Calculated properties

We ran HSE06@PBE on Bi5SbTe6 (#156) (+0.75% biaxial strain parallel to (0001)) (remark: doubtful: the gap is so narrow that the bands may be crossed or inverted) and found that its theoretical bandgap energy is 0.04 eV.
We ran HSE06@PBE on an isolated sheet of WMoO6 (both in-plane lattice constants changed by +3%) and found that its theoretical bandgap energy is 3.58 eV.
When LiBiPb2O6 (#123) (lattice parameters set to LiBiHf2O6 values) is calculated with GGA-PBE (remark: doubtful: the gap is so narrow that the bands may be crossed or inverted), the theoretical bandgap energy is 0.03 eV.
We ran GGA-PBE on beta-Si3N4 (+0.5% strain applied along the [0001] axis) and found that its theoretical bandgap energy is 4.14 eV. In the lab, unstrained Si3N4 (Fd-3m) shows a band gap of 5.05 eV.
When 4H-SiC (P63mc) (-0.8% biaxial strain in the (11-20) plane) is calculated with GGA-PBEsol, the theoretical bandgap energy is 2.05 eV. Measurements on unstrained SiC (4H, P63mc) find a band gap of 3.26 eV (indirect).
We ran LDA on Ge3Sn2C3 (#156) (+1.2% strain applied along the [0001] axis) and found that its theoretical bandgap energy is 0.00 eV.
We ran PBE0 on NaPb2LaTi4O12 (#111) and found that its theoretical bandgap energy is 3.66 eV.
We ran vdW-DF-cx on ZnSnO3 (R32) and found that its theoretical bandgap energy is 1.16 eV. In the lab, ZnSnO3 (phase not stated) shows a band gap of 3.5 eV (1e+20 carriers per cm³).
We ran PBE+D3(BJ) on thenardite (Na2SO4) (#70) (+3% strain applied along the [100] axis) and found that its theoretical bandgap energy is 5.39 eV.
When ScPb2TaO6 (P4/mmm) (started as P4/mmm) is calculated with WC, the theoretical bandgap energy is 1.89 eV.
When ReSnSe4 (P-6m2) is calculated with LDA (VWN), the theoretical bandgap energy is 0.00 eV.
We ran GGA-PBEsol on MoReTe4 (#187) (pressurized to 4.5 GPa) and found that its theoretical bandgap energy is 0.00 eV.
We ran r²SCAN on CaPb2Bi2 (#164) and found that its theoretical bandgap energy is 0.00 eV.
We ran GGA-PBE on TaNbS5 (Pmn21) and found that its theoretical bandgap energy is 0.96 eV.
We ran GGA-PBEsol on Cd4SeS3 (P-43m) and found that its theoretical bandgap energy is 0.84 eV.
When K3GaF6 (#225) is calculated with LDA, the theoretical bandgap energy is 5.69 eV.